DFT results

When GeAsTe$_3$ [P2$_1$/m, no. 11] is calculated with HSE06+D3, the computed band gap is 0.00 eV.

We ran HSE06 on SnNbO$_4$ [C2/c, no. 15] and found that its net moment is 0.00 μB/atom.

Experiment gives Tm (P63/mmc) a volume of 30.27 Å³/atom (diffraction). When hcp Tm [P63/mmc] (no spin) is calculated with r2SCAN+rVV10, the volume is 29.7 Å³/atom.

When monoclinic Rb$_2$KYF$_6$ is calculated with HSE06, the volume is 20.2 Å³/atom.

We ran r2SCAN+rVV10 on ErTl$_7$ [P4/mmm, no. 123] and found that its energy of formation is -0.09 eV/atom.

We ran r2SCAN on a neutral Pb vacancy in Pb2ZrTiO6 [I4mm] (Pb-rich) and found that its defect formation energy is 4.33 eV.

We ran r2SCAN+rVV10 on antiperovskite Sc$_3$PbB (210) and found that its work function is 3.58 eV.

When AcRh$_2$In$_2$ [P4/nmm, no. 129] is calculated with r2SCAN, the share of the equilibrium shape on {001} is 1.8 %.

We ran r2SCAN on Hf$_2$ReOs (111) [Fm$\bar{3}$m, no. 225] and found that its surface energy is 3.07 J/m2.

We ran r2SCAN on KMo$_3$Se$_3$ (11$\bar{2}$0) [P6$_3$/m, no. 176] and found that its work function is 4.05 eV.

When Y$_3$AlO$_6$ [Cmc2$_1$, no. 36] is calculated with r2SCAN+rVV10, the density-of-states mass of the electrons is 0.83 mₑ, the density-of-states mass of the holes is 3.73 mₑ, the electrons' least distance to the next band, among the states near their edge is 0.32 eV, the electron mass in the lightest direction is 0.59 mₑ, the electron mass in the heaviest direction is 1.66 mₑ and the distance from the electrons' edge to the other spin's is 0.00 eV.

Measurements on AgGa (Pm-3m) find a volume of 15.94 Å³/atom (diffraction). We ran r2SCAN+rVV10 on AgGa [Pmmn, no. 59] and found that its volume is 16.6 Å³/atom.

We ran r2SCAN on the (51-2) surface of CuZnGaTe3 [Cm] and found that its surface energy is 0.37 J/m2.

We ran r2SCAN on MnFe$_3$Si$_8$ [P4/mmm, no. 123] (remark: the magnetic order is undecided) and found that its largest atomic moment is 0.73 μB, its magnetisation is 0.10 T, its size of the spin polarisation at Fermi level is 9 % and its lead of parallel spins over the best other order is 7 meV per magnetic atom.

When NaGaTe2 [I4/mcm] is calculated with HSE06, the computed least direct gap is 1.10 eV and the computed band gap with spin-orbit coupling is 0.83 eV.

We ran r2SCAN on Ca$_{16}$RuSi$_7$O$_{32}$ [Cm, no. 8] and found that its shear modulus is 50 GPa and its Young's modulus is 128 GPa.

We ran r2SCAN on the Li interstitial in MnNi$_5$ [Cmmm, no. 65] and found that its binding energy of one added Li atom is -3.05 eV, its voltage for one added Li atom is -3.05 V, its volume that one added Li atom takes up is 12.6 Å³ and its change of the cell's net moment with one Li atom added is -0.06 μB.

We ran the study of a defect (r2SCAN, against HSE06's band edges, with one trapped carrier's self-interaction removed) on antisite Lu on the Ge sublattice in Lu$_2$Ge$_2$O$_7$ [C2/m, no. 12] and found that its defect's formation energy in mid-gap, under the growth that favours it is 1.99 eV.

When Nb$_3$MoSe$_8$ [Pm, no. 6] is calculated with r2SCAN+rVV10, the largest atomic moment is 0.50 μB, the magnetisation is 0.00 T, the size of the spin polarisation at Fermi level is 0.00 % and the lead of parallel spins over the best other order is -5 meV per magnetic atom.

We ran r2SCAN+rVV10 on CdI2-type HfS$_2$ and found that its volume is 22.4 Å³/atom.

In the lab, Sc2O3 (Ia-3) shows a band gap of 5.9 eV (single crystal). When Sc2O3 [R-3c] (start: r²SCAN) is calculated with G0W0@r2SCAN, the least direct gap by G0W0 from r2SCAN is 6.96 eV and the excess of the least direct gap over the band gap by G0W0 from r2SCAN is 0.15 eV.

We ran r2SCAN on a neutral N vacancy in Zr3ON [R-3] and found that its change of the net moment by a vacancy is 0.00 μB.

We ran r2SCAN on La$_2$Ga$_2$Ge [Cmcm, no. 63] and found that its volume is 25.0 Å³/atom.

As measured, MgTa2O6 (P42/mnm) has an optical gap of 4.28 eV (at an unstated temperature, from the absorption edge in transmission, on a single crystal). We ran DD-r2SCANH with spin-orbit coupling on trirutile-type MgTa$_2$O$_6$ and found that its computed band gap is 5.19 eV.

When La$_2$Ni$_4$GeP$_3$ (001) [P4mm, no. 99] (spin polarisation off) is calculated with r2SCAN, the surface energy is 1.25 J/m2.

We ran r2SCAN on Ta$_3$Ga$_2$ (111) [P4/mbm, no. 127] and found that its work function is 4.39 eV.

We ran r2SCAN+rVV10 on Hf$_3$Zn$_3$N [Fd$\bar{3}$m, no. 227] and found that its volume is 15.0 Å³/atom.

We ran r2SCAN on the (211) surface of NaCaBi2 [P4/mmm] and found that its surface energy is 0.42 J/m2.

When SrGaGe2 [Cmcm] is calculated with r2SCAN, the bulk modulus is 51 GPa.

We ran r2SCAN on Fe$_5$Co$_3$ [Im$\bar{3}$m, no. 229] and found that its bulk modulus is 206 GPa.

We ran PBEsol against the same mixture relaxed again on Ti$_2$Rh$_5$Al [Pbam, no. 55] (compare: mixture) and found that its energy in PBEsol above the mixture of its competing phases is -39 meV per atom.

We ran r2SCAN on TaBe$_3$ (01$\bar{1}$2) [R$\bar{3}$m, no. 166] and found that its work function is 4.21 eV.